crystal	space group	case	measured	functional	remark	result
ordered Zn0.75Hg0.25Se0.25Te0.75	R3m	-	-	GGA-PBEsol	-	formation enthalpy -0.33 eV atom⁻¹
stishovite (SiO2)	P42/mnm	-	shear modulus = 220 GPa (stishovite (rutile structure), 298 K, isotropic average), Young's modulus = 536.2 GPa (single crystal, Hill average of measured single-crystal constants), C11 = 466 GPa (stishovite, Brillouin scattering), C12 = 211 GPa (stishovite (rutile structure), 298 K), C13 = 204 GPa (stishovite, Brillouin scattering)	GGA-PBE	-	isotropic shear modulus μ (Hill approximation) 201.6 GPa; Hill-averaged Young's modulus 484.2 GPa; C11 391.4 GPa; C12 164.4 GPa; C13 176.3 GPa
Al4NPAs2	Cm	+1.5% isotropic strain within the (001) plane	-	r2SCAN meta-GGA	-	elastic strain energy 4.002 meV per atom; average in-plane stress (σ_xx + σ_yy)/2 (tensile > 0) 2.318 GPa
TiSiC2	R3m	-	-	rSCAN	-	V/N 11.7 Å³/atom
Ba3HfTi2O9	P4/mmm	at a pressure of 3 GPa	-	GGA-PBEsol	-	electron band mass 0.61 mₑ
B19 WIr	-	-	a = 4.452, b = 2.76, c = 4.811 Å (diffraction, on the paper's own axes)	GGA-PBEsol	-	unit-cell parameter a 4.440 Å; cell length b 2.761 Å; unit cell dimension c 4.811 Å; volumetric mass density 21.17 g/cm^3; mean nearest-neighbour (NN) spacing 2.714 Å
ordered Sn0.25Si0.75O2	Cmmm	+1.12% shear deformation between [010] and [001]	-	GGA-PBEsol	-	electron band mass 0.35 mₑ
zinc-blende indium(III) antimonide	F-43m	+2% strain applied along the [110] axis	-	PBE+D3	-	elastic strain energy 2.296 meV per atom; longitudinal stress in uniaxial tension (+) or compression (−) 1.036 GPa
Pb2SnTiO6	Pmm2	-	-	GW (G0W0 from PBE)	-	computed VBM–CBM gap 3.27 eV
ordered W0.5Mo0.5Si2	C2/m	+1.5% strain applied along the [001] axis	-	PET-MAD-S 1.6 (machine-learned potential)	-	elastic strain energy 3.165 meV per atom; longitudinal stress in uniaxial tension (+) or compression (−) 4.873 GPa
Pb3Si5	P3m1	on the lattice of Pb3Ge5	-	GGA-PBEsol	-	mean density of states in a window of roughly ±0.2 eV centred on E_F 0.317 states/eV per atom
RbCdSb	P4/nmm	+2.4% isotropic strain within the (001) plane	-	r2SCAN meta-GGA	-	strain component in the direction normal to (001) -2.014 %
CuAuRe2O8	I-4	-	-	GGA-PBEsol	doubtful	hole effective mass (harmonic mean over directions) 2.997 mₑ
Rb2CdHfSe4	P-6m2	-	-	optB88-vdW	-	mean density of states in a window of roughly ±0.2 eV centred on E_F 0.576 states/eV per atom
strontium nitride chloride	R-3m	+2% isotropic strain within the (0001) plane	-	GGA-PBEsol	-	elastic strain energy 6.042 meV per atom; average in-plane stress (σ_xx + σ_yy)/2 (tensile > 0) 2.172 GPa
antiferrodistortive europium titanium oxide	-	+1.2% isotropic strain within the (001) plane	-	DFT-LDA	-	strain component in the direction normal to (001) -0.824 %